Computed values

HSE06 hybrid DFT predicts that Zn4CdMg2O7 (space group #160) (-4.5% uniaxial deformation along [0001]) has a theoretical minimum direct band gap of 2.120 eV. HISS gives a sheet of WMo2S6 (+3% biaxial strain in its plane) a theoretical minimum direct band gap of 1.484 eV. GW (G₀W₀@HSE06) gives Ag3PS4 (space group I-42m) a theoretical minimum direct band gap of 2.742 eV. Measurements on Ag3PS4 (Pmn21) find a band gap of 2.43 eV (powder, diffuse reflectance). DD-RSH-CAM predicts that C2H12F6N2Si (space group #15) has a theoretical minimum direct band gap of 13.78 eV. evGW0@PBEsol predicts that BiSr2I (space group #166) has a theoretical minimum direct band gap of 1.847 eV. evGW0@r²SCAN gives γ-InSe (+2.4% (10-10) biaxial strain, out-of-plane dimension fixed) a theoretical minimum direct band gap of 1.409 eV. Experimentally, unstrained InSe (rhombohedral, R3m) has a smallest direct gap of 1.35 eV. HSE06 hybrid DFT predicts that InYAl2N4 (space group P3m1) (+3% biaxial strain in the (0001) plane, other dimensions held) has a theoretical minimum direct band gap of 2.222 eV. HSE06 hybrid DFT predicts that Ga6InAs6Sb (space group #160) has a theoretical minimum direct band gap of 0.345 eV. HSE06 hybrid DFT predicts that HfGeN2O (space group Cc) (-1.5% biaxial strain in the (001) plane) has a theoretical minimum direct band gap of 4.868 eV, a strain-induced change in total energy of 4.608 meV per atom and an average of the two in-plane principal stresses (tension taken as positive) of -2.767 GPa. HSE06+D3 predicts that SnAl2CaO6 (space group #164) has a theoretical minimum direct band gap of 2.357 eV, a G_VRH of 66.28 GPa, an aggregate Young's modulus Y (VRH) of 176.5 GPa, an elastic stiffness constant C11 of 229.2 GPa, an elastic stiffness constant C12 of 107.6 GPa and an elastic stiffness constant C13 of 170.4 GPa. LC-ωPBE predicts that Al3Sc2BN6 (space group #146) (+1% biaxial strain parallel to (0001)) has a theoretical minimum direct band gap of 9.921 eV. HSE06+D3 gives C12H14N4O2 (space group #14) (4.5 GPa) a theoretical minimum direct band gap of 4.205 eV. HSE06 hybrid DFT gives Ag2GeSSe2 (space group #36) (+1.2% biaxial strain parallel to (001)) a theoretical minimum direct band gap of 1.441 eV, a strain-induced change in total energy of 1.933 meV per atom and an average of the two in-plane principal stresses (tension taken as positive) of 0.871 GPa. DFT (PBEsol) gives a sheet of Ge2SeTe (-0.75% biaxial strain in its plane) a theoretical minimum direct band gap of 0.651 eV. HSE06 hybrid DFT gives Ag3K2CsC6 (space group #12) a theoretical minimum direct band gap of 3.789 eV and a hole eff. mass (directional harmonic avg.) of 1.022 m_0. r2SCAN meta-GGA gives ZnHg2S2Se (space group C2) a theoretical minimum direct band gap of 1.321 eV. DD-PBE0 gives C6F6 (space group #14) a theoretical minimum direct band gap of 7.009 eV. r2SCAN meta-GGA predicts that Cu2SiSe3 (space group #9) has a theoretical minimum direct band gap of 0.695 eV. GW (G₀W₀@PBE) gives cubic AlLaO3 (space group #221) (+2% biaxial strain parallel to (001)) a theoretical minimum direct band gap of 4.649 eV. Measurements on unstrained AlLaO3 (perovskite, R-3c) find a band gap of 5.6 eV. HSE06 hybrid DFT gives Bi4LiSb3O14 (space group #15) a theoretical minimum direct band gap of 3.730 eV. DD-r²SCANH predicts that C12H10Cl2HgN2O4 (space group #2) has a theoretical minimum direct band gap of 5.029 eV. DD-r²SCANH+SOC gives Cs2KHS2O8 (space group C2/m) (on the lattice of Cs2KHSe2O8) a theoretical minimum direct band gap of 9.716 eV. r²SCAN+rVV10+SOC gives C7H7IN2O (space group P-1) (at 2 GPa) a theoretical minimum direct band gap of 3.795 eV. HSE06 hybrid DFT predicts that AlIn4P3Sb2 (space group #44) (using the Ga4AlP3Sb2 cell parameters) has a theoretical minimum direct band gap of 1.044 eV.